First-principles data

austenitic Ni$_2$MnGa was studied in r2SCAN+D4, where its net magnetic moment equals 1.18 μB per atom. Measurements on Ni2MnGa (Fm-3m) find a saturation moment per atom of 1 μB (bulk samples).

tetragonal BaMn$_2$Sb$_2$ in I4/mmm was studied in AM05 (remark: in its own antiferromagnetic order), where its net magnetic moment equals 0.00 μB per atom.

Within rev-vdW-DF2, Ce2O3 in P-3m1 is found to have a net magnetic moment of 0.40 μB per atom.

GdFe3(BO3)4 in R32 was studied in BLYP, where its volume equals 10.6 Å³ per atom. In experiments on it, the volume is 9.87 Å³/atom (297 K, diffraction).

Within r2SCAN+D3, β-K$_3$AlF$_6$ is found to have a lattice constant a of 13.184 Å and a lattice constant c of 8.527 Å.

Within DFT (r2SCAN), BaCrO4 in Pnma is found to have a cohesive energy of 5.38 eV per atom.

Within BEEF-vdW, Mn$_3$Al$_2$Si$_3$O$_{12}$ garnet is found to have a volume of 10.2 Å³ per atom. In experiments on it, the volume is 9.78 Å³/atom (156 K, diffraction).

monoclinic LiV$_3$O$_8$ in P2$_1$/m was studied in rev-vdW-DF2, where its lattice constant a equals 6.678 Å, its lattice constant b equals 3.559 Å, its lattice constant c equals 11.771 Å and its cell angle β equals 104.49 degrees.

Within AM05, zincblende CdS in F$\bar{4}$3m is found to have a lattice constant a of 5.844 Å. In the lab, it shows a = 5.83 Å (cF8).

Within hybrid DFT (HSE06), α-MnSO$_4$ is found to have a volume of 12.3 Å³ per atom. Experimentally, it has a volume of 12.09 Å³/atom (diffraction).

cubic Eu in Im$\bar{3}$m was studied in vdW-DF2, where its elastic constant C33 equals 19.2 GPa, its elastic constant C44 equals 17.4 GPa and its elastic constant C66 equals 17.4 GPa.

Within DFT (PBEsol), Mn3O4 in I41/amd is found to have a bulk modulus of 134 GPa. As measured, it has a bulk modulus of 134 GPa (tetragonal spinel, powder, high-pressure XRD).

Within optB88-vdW, tetragonal Nd$_{10}$OSe$_{14}$ in I4$_1$/acd (remark: 4f levels left out) is found to have a computed least direct gap of 1.45 eV.

spinel HgCr$_2$Se$_4$ was studied in LAK, where its spin moment of Cr equals 3.00 μB. As measured, it has an ordered moment of 3 μB (for Cr, 2 K, saturation magnetization per Cr ion).

Within revPBE+D3, thenardite (Na2SO4) in Fddd is found to have a lattice constant a of 5.888 Å, a lattice constant b of 9.772 Å and a lattice constant c of 12.376 Å. In the lab, Na2SO4 (Fddd) shows a = 5.86 Å (oF56, on the paper's own axes).

Within r2SCAN0, cubic CdSc$_2$S$_4$ in Fd$\bar{3}$m is found to have a lattice constant a of 10.751 Å. When CdSc2S4 (Fd-3m) is measured, a = 10.726 Å (experimental value from ICSD).